Simulation summary

Task: estimate the r²SCAN+rVV10 result for Ge2As2Se5 [P-3m1].
Answer: bulk modulus B 45 GPa

Q: What does r²SCAN, from the Fermi surface give for tetragonal Gd2CoAl4Ge2 [I4/mmm]?
A: The average plasma frequency is 2.67 eV.

Task: estimate the DFT (r2SCAN) result for tetragonal ordered Mg0.5Hg0.5Te [I-42d].
Answer: high-frequency dielectric constant ε∞ (r2SCAN) 7.67

Q: What does r²SCAN+rVV10 (on a learned potential's structures, which DFT didn't relax again where its forces were small, with any size correction from that potential's own relaxations) give for hexagonal Sc3Zr2Sb3 [P63/mcm] (ion: Zr, by: vacancy, directions: 1)?
A: The migration energy for vacancy-mediated Zr diffusion along the most favorable pathway is 2.15 eV.

Q: What does r²SCAN+rVV10 give for monoclinic Pb23CrSn8Te32 [Cm]?
A: The ΔEf is -0.42 eV per atom.

Q: What does RPBE give for ScAu2In [Fm-3m] (compare: mixture)?
A: The GGA-RPBE atomic volume is 20.24 Å³/atom and the RPBE formation energy is -0.608 eV per atom.
Experimentally, it has a volume of 18.73 Å³/atom (diffraction).

Task: estimate the DFT (r2SCAN) result for orthorhombic Sr2AgCd [Amm2].
Answer: ΔEf -0.30 eV per atom

Q: What does DFT (r2SCAN) give for rhombohedral CaGa2Sb2 [R-3m]?
A: The crystal density is 5.04 g/cc, the energy above the convex hull of competing phases is 15 meV per atom, the atomisation energy per atom is 3.13 eV per atom and the D(EF) is 0.04 per eV per atom.

Task: estimate the DFT (r2SCAN) result for monoclinic SrZrSi2O7 [P21/c].
Answer: total magnetic moment per atom 0.00 μ_B/atom

Task: estimate the r²SCAN+rVV10 with independent particles and HSE06's gap result for tetragonal Hg2GeSe4 [I-4] (gap: HSE06, wavelength: 589, thickness: 500).
Answer: difference in optical absorption threshold between polarizations 0.08 eV, α(589 nm) 6.21 per μm, photovoltaic efficiency limit for an absorber thickness of 500 nm 31.1 % and independent-particle electronic dielectric constant 9.01

Q: What does DFT (r2SCAN) give for monoclinic Dy3Pt7Ge4 [C2/m]?
A: The ΔEf is -1.02 eV per atom.

Task: estimate the r²SCAN+U result for monoclinic KFePO4 [P21/c].
Answer: G 21 GPa and Young's modulus (Y) 55 GPa

Task: estimate the DFT (r2SCAN) result for the (210) L21 Co2FeSi surface.
Answer: work function 4.45 eV

Task: estimate the GW (G0W0 from r²SCAN) result for rhombohedral NdSc3Zr4O14 [R-3m] (remark: 4f levels left out).
Answer: calculated band-gap energy 4.20 eV

Task: estimate the r²SCAN+U result for tetragonal Sr3Ga2O6 [I4/mmm].
Answer: average volume per atom 13.6 Å³/atom

Task: estimate the DFT (r2SCAN) result for the (11-22) hexagonal SrGa2 surface [P6/mmm].
Answer: surface energy 0.93 J m-2